Crystal, Space group, Case, Method, Remark, Result, lab value
ordered LaGe0.25Si0.75, "Pmm2, No. 25", +1.5% isotropic strain within the (001) plane, r2SCAN meta-GGA, -, average volume per atom 27 A^3/atom, -
C2 Ga1 S1 Ti4, "P-6m2, No. 187", -, DFT-LDA, -, density of states within about 0.2 eV of the Fermi energy 0.292 states/eV per atom, -
As1 Se5 Zr4, "C2/m, No. 12", -2.4% isotropic strain within the (001) plane, r2SCAN meta-GGA, -, largest Zr–ligand distance in the first coordination shell 2.754 Å; strain along the (001) plane normal 1.711 %, -
C2H6ISb, "Pbca, No. 61", -, optB88-vdW, -, computed band-gap energy 2.5 eV, -
ordered Mg0.25Cd0.75Te, "Pm-3m, No. 221", -, PET-OMat-S (machine-learned potential), -, enthalpy of formation -0.4 eV/atom, -
Al2 S2 Se3, "Cm, No. 8", -, DFT-LDA, -, enthalpy of formation -0.7 eV/atom, -
Co1 In1 Mg1 Zr1, "F-43m, No. 216", with the lattice vectors of MgZrIrIn, PBEsol+DMFT, -, largest long-lived d-shell local moment in the paramagnetic state 0.091 μ_B; highest instantaneous on-site magnetic moment of the d electrons 1.376 μ_B, -
Zr2Co3NiSi4, P-4m2, -, GGA-PBEsol, -, net magnetic moment μ 0.1 μ_B/atom, -
Co1 Ru3 Sc2, "R-3m, No. 166", -, GGA-PBEsol, -, net magnetic moment μ 0.1 μ_B/atom, -
GeClI, Pnma, -, r²SCAN+rVV10, -, average volume per atom 30 A^3/atom, -
C4H10N4S2, "P-1, No. 2", pressurized to 4 GPa, r²SCAN+rVV10, doubtful, direction-averaged hole mass mh (harmonic mean) 1.890 m0, -
Au4 Nb1 Zn3, "P4/mmm, No. 123", -, PET-MAD-S 1.6 (machine-learned potential), -, G_VRH 28.35 GPa; VRH Young's modulus 79.01 GPa; C11 154.2 GPa; C12 104.1 GPa; C13 119.2 GPa; C33 125.1 GPa, -
ordered Sn0.25Ge0.5Si0.25Se2, "P-4, No. 81", -, HSE12, -, computed smallest valence-to-conduction band gap at the same k-point 3.026 eV, -
Er1 P1 S4, "I41/amd, No. 141", -, GGA-PBEsol, -, maximum local spin moment 2.704 μ_B, -
Ba5Sb2OSe, P4/mmm, -, GGA-PBEsol, without LO-TO splitting, highest phonon wavenumber at q = 0 (without LO–TO splitting) 231 cm-1, -
Au1 Ba2 O6 Sc1, "Fm-3m, No. 225", -, r2SCAN meta-GGA, -, enthalpy of formation -2.3 eV/atom, -
Bi1 H1 Sr1 Zn1, "P3m1, No. 156", -, GGA-PBEsol, -, enthalpy of formation -0.5 eV/atom, -
Co5 Sb5 V4, "I-4, No. 82", -1% isotropic strain within the (100) plane, WC, doubtful, direction-averaged hole mass mh (harmonic mean) 1.635 m0, -
cubic SrTiO3, "Pm-3m, No. 221", shear strain of +4.5% between the [001] and [110] directions, HSE06 hybrid DFT, doubtful: two programs disagree under PBEsol, direction-averaged hole mass mh (harmonic mean) 1.123 m0, -
C4 Hf1 Mo1 Si2, "P3m1, No. 156", -, r²SCAN+SOC, -, enthalpy of formation 0.1 eV/atom, -
ordered PbHf0.25Zr0.75S3, "Pm, No. 6", -, HSE06 hybrid DFT, -, computed band-gap energy 2.1 eV, -
Ba1 In1 P1, "P63/mmc, No. 194", -, r2SCAN meta-GGA, -, enthalpy of formation -0.7 eV/atom, -
Al3 Ga5 N1 Sb7, "Pmm2, No. 25", -, HSE06 hybrid DFT, -, computed band-gap energy 0.0 eV, -
In2 Zr1, "I41/amd, No. 141", -, PET-OMat-S (machine-learned potential), -, enthalpy of formation -0.3 eV/atom, "formation enthalpy -114.6 kJ/mol (298 K, drop solution calorimetry in liquid aluminium)"
Ga1 Ni4 Pt4, "I4/mmm, No. 139", -, HSE06 hybrid DFT, -, net magnetic moment μ 0.5 μ_B/atom, -
Ag2 Mo2 O7, "P-1, No. 2", -1% isotropic strain within the (100) plane, r²SCANh, -, computed band-gap energy 3.1 eV, unstrained Ag2 Mo2 O7 (P-1): band gap 2.63 eV (diffuse reflectance)
ScRhPtSn, I-4m2, -, r2SCAN meta-GGA, -, density of states within about 0.2 eV of the Fermi energy 0.352 states/eV per atom; average vF 3.296 10⁵ m/s, -
Hf3Zr2WN6, P3m1, -, r2SCAN meta-GGA, -, density of states within about 0.4 eV of the Fermi energy 0.345 states/eV per atom; G_VRH 148.2 GPa; VRH Young's modulus 377.7 GPa; C11 513.2 GPa; C12 171.4 GPa; C13 155.5 GPa, -
Cu1 Ir1 Mo1 W1, "Pmm2, No. 25", -1% [010] uniaxial strain, r2SCAN meta-GGA, -, lattice parameter along the a axis 2.735 Å; b lattice parameter 4.329 Å; lattice parameter c 4.828 Å; volumetric mass density 15.56 g/cm3; avg. NN distance rNN 2.676 Å; min. Mo–1NN distance 2.676 Å, -
Ag1 Ba2 Cu1 Sb2, "P-6m2, No. 187", +2% axial strain along [11-20] at fixed cross-section, PET-MAD-S 1.6 (machine-learned potential), -, "elastic strain energy 3.547 meV per atom; uniaxial stress (+ tensile, − compressive) 1.790 GPa", -
Mn3Co2Ni7, Pmmm, -1.5% uniaxial strain along [100], GGA-PBEsol, -, lattice parameter along the a axis 3.414 Å; b lattice parameter 3.524 Å; lattice parameter c 10.58 Å; volumetric mass density 9.053 g/cm3; avg. NN distance rNN 2.448 Å; min. Co–1NN distance 2.439 Å, -
Ag1 H6 Mn1 Na1, "F-43m, No. 216", -, WC, -, "maximum local spin moment 2.807 μ_B; magnetocrystalline anisotropy energy (MAE, easy axis positive) 0.000 meV per atom; E_MCA/V (easy axis positive) 0.000 MJ/m³; M_orb for the most magnetic atomic species 0.007 μ_B", -